First-principles data

A (100)-oriented film of HfO<sub>2</sub> (about 7 Å thick) was studied in PBEsol, where its calculated minimum direct band gap equals 3.810 eV.
Within r2SCAN, the (11-20) surface of PbMgSe2 (space group R-3m) (6.1 Å film) is found to have a calculated minimum direct band gap of 0.503 eV.
The (11-20) surface plane of rhombohedral InGaO<sub>3</sub> (space group R3c, No. 161) (7.9 Å film) was studied in PBEsol, where its calculated minimum direct band gap equals 1.484 eV. As measured, bulk InGaO3 (β-Ga2O3 type, C2/m) has a band gap of 3.3 eV (approximate).
Within HSE06@PBE, trigonal In<sub>2</sub>SeS (space group P-3m1, No. 164) (remark: doubtful: the k-mesh, or the interpolation on it, may be too coarse) is found to have a calculated minimum direct band gap of 1.223 eV.
Within HSE06, β-Si3N4 (space group P63/m) is found to have a calculated minimum direct band gap of 5.891 eV. Measurements on Si3N4 (Fd-3m) find a band gap of 5.05 eV.
Within HSE06+D3(BJ), the (10-10) surface of MgZnO2 (space group R-3m) (5.2 Å film) is found to have a calculated minimum direct band gap of 1.832 eV. In experiments on MgZnO2 (alloy, P63mc), the band gap is 4.5 eV (film).
monoclinic GaAl<sub>5</sub>P<sub>2</sub>As<sub>4</sub> (space group Cm, No. 8) was studied in PBEsol+D3(BJ), where its calculated minimum direct band gap equals 1.579 eV.
The (11-20) surface of PbSnSSe (space group R3m) (10.5 Å film) was studied in WC, where its calculated minimum direct band gap equals 0.742 eV.